DFT results

Within r²SCAN, orthorhombic barium palladium aluminum oxide Ba5Pd2AlO11 in Pnma, no. 62 is found to have a volume of 15.8 Å³ per atom.

Tl2TcBr4Cl2 in C2/m was studied in r2SCAN+rVV10, where its volume equals 28.3 Å³ per atom.

K2BiO3 in C2/m was studied in r²SCAN, where its volume equals 17.2 Å³ per atom.

trigonal ScPd2ZnAl2 intermetallic in P-3m1, no. 164 was studied in r²SCAN, where its volume equals 16.0 Å³ per atom.

Within r²SCAN, rhombohedral cesium lithium indium fluoride Cs2LiIn3F12 in R-3m, no. 166 is found to have a volume of 17.7 Å³ per atom.

Within r²SCAN, tetragonal Ta4Nb5V intermetallic in P4/mmm, no. 123 is found to have a volume of 17.7 Å³ per atom.

Mg2ZnWO6 in R3 was studied in r²SCAN, where its volume equals 10.6 Å³ per atom.

Within r²SCAN, tetragonal gadolinium osmium silicide GdOs2Si2 in I4/mmm, no. 139 is found to have a volume of 16.9 Å³ per atom.

Within r2SCAN+rVV10, monoclinic rubidium lanthanum neptunium selenide Rb2LaNpSe4 in P2/m, no. 10 is found to have a volume of 32.8 Å³ per atom.

tetragonal Nb2RhAu intermetallic in P4/mmm, no. 123 was studied in r²SCAN, where its volume equals 16.3 Å³ per atom.

Within r²SCAN, orthorhombic Y3IrAg2 intermetallic in Cmmm, no. 65 is found to have a volume of 22.4 Å³ per atom.

monoclinic Ca3Ni2In3 intermetallic in C2/m, no. 12 was studied in r²SCAN, where its volume equals 23.7 Å³ per atom.

Rb3SmTm2Te6 in C2/m was studied in r2SCAN+rVV10, where its volume equals 36.5 Å³ per atom.

cubic YScCuIn intermetallic in F-43m, no. 216 was studied in r²SCAN, where its volume equals 22.0 Å³ per atom.

orthorhombic PdAsS in Pca21, no. 29 was studied in r²SCAN, where its volume equals 17.9 Å³ per atom. Experimentally, PdAsS (P213) has a volume of 17.56 Å³/atom (diffraction).

Within r²SCAN, tetragonal CuLaSbO in P4/nmm, no. 129 is found to have a volume of 20.6 Å³ per atom.

Within r2SCAN+rVV10, orthorhombic palladium sulfide Pd2S3 in Cmcm, no. 63 is found to have a volume of 20.0 Å³ per atom.

trigonal thallium europium sulfide TlEu2S3 in P-3m1, no. 164 was studied in r2SCAN+rVV10, where its volume equals 26.5 Å³ per atom.

Within r²SCAN, orthorhombic KSnO5As in Pna21, no. 33 is found to have a volume of 15.6 Å³ per atom.

Within r²SCAN, tetragonal LaRuIn5 intermetallic in P4/mmm, no. 123 is found to have a volume of 24.3 Å³ per atom.

Within r²SCAN, Tm4Zr3O12 in P-1 is found to have a volume of 12.8 Å³ per atom.

monoclinic La6Si2PBr3 in C2/m, no. 12 was studied in r2SCAN+rVV10, where its volume equals 29.7 Å³ per atom.

monoclinic silver tantalum fluoride Ag3TaF8 in C2/c, no. 15 was studied in r²SCAN, where its volume equals 13.7 Å³ per atom.

Sn3AsTeS in P21/m was studied in r2SCAN+rVV10, where its volume equals 30.6 Å³ per atom.